First-principles data

| formula | space group | case | method | ρ(300 K) [μΩ·cm] | experimental value |
|---|---|---|---|---|---|
| rock-salt hafnium nitride | - | +3% biaxial strain in (001), no Poisson relaxation | DFT-PBEsol | 15.3 | unstrained HfN (Fm-3m): resistivity = 33 μΩ cm (295 K, handbook value) |
| hcp Re | P63/mmc | at 10 GPa | DFT-PBEsol | 10.8 | Re (hcp, P63/mmc) at ambient pressure: resistivity = 19.3 μΩ cm (293 K) |
| rock-salt niobium carbide | #225 | - | DFT-PBEsol | 18.0 | resistivity = 35 μΩ cm (cubic (A1)) |
| AgLi | #141 | in the unit cell of AgAl | DFT-PBEsol | 6.9 | - |